Ge3TeSe2 (P3m1), neutral vacant tellurium site by r²SCAN+rVV10 -> net moment change per monovacancy (ΔM_vac) 0.00 μB
D023 zirconium trialuminide (112) (I4/mmm) by r²SCAN -> work function Φ 4.1 eV [expt.: ZrAl3 (phase not stated): work function = 3.31 eV (1400 K, approximate)]
γ-sodium ferrite by HSE -> magnetic moment per atom 0.0 μB/atom [expt.: NaFeO2 (R-3m): saturation moment per atom = 1.25 μB (in a saturating field, pulsed-field magnetization to 25 T)]
rhombohedral GeSe (R3m) by r²SCAN+rVV10 -> ρ_calc 5.49 g cm⁻³, cohesive energy 3.57 eV atom⁻¹ [expt.: GeSe (Pnma): cohesive energy = 642 kJ/mol (heats of formation); GeSe (orthorhombic, Pnma): density = 5.6 g/cm³ (298 K)]
hexagonal barium cobaltate by r²SCAN+rVV10 -> mean atomic volume 13 Å3/atom [expt.: BaCoO3 (P-6m2): volume = 13.11 Å³/atom (diffraction)]
Cs2Ag2ZrTe4 (010) (C222) by RPBE (remark: relaxed again to a volume 9% larger than its try's) -> H adsorption energy (RPBE) 1.44 eV
PrY17Ir6O36 (P1) by r²SCANh (remark: 4f levels left out) -> theoretical energy gap 3.5 eV
Rb2HfSe3 (C2/c) by r²SCAN+rVV10 -> mean atomic volume 34 Å3/atom
MgHg4Te5 (I-4m2) by r²SCAN -> magnetic moment per atom 0.0 μB/atom
TlSbP2Se6 (P21) by r²SCAN+rVV10 -> G 10 GPa, Young's modulus E 26 GPa
dhcp La (P63/mmc), (10-12) surface by r²SCAN+rVV10 -> E_surf 0.9 J m-2
L10 FePd (P4/mmm) by the RPA on formation and cohesion (on r²SCAN's orbitals) -> RPA formation energy -0.18 eV atom⁻¹, RPA atomization energy per atom 4.07 eV atom⁻¹
Ag4Hg3Sn2Se9 (1-10) (P1) by r²SCAN (remark: perhaps lowered by a distortion) -> E_surf 0.3 J m-2
BeAl2SiN4 (I-42m) by HSE06+D3 -> enthalpy of formation -1.5 eV atom⁻¹
Sc3Ir2Ge3 (001) (Cmcm) by RPA, on RPBE's structures -> CO adsorption energy (RPA) -1.11 eV
Li4GaTiSi2O8(PO4) (Cc) by r²SCAN -> ρ_calc 3.17 g cm⁻³, energy relative to competing phases 109 meV per atom, cohesive energy 5.54 eV atom⁻¹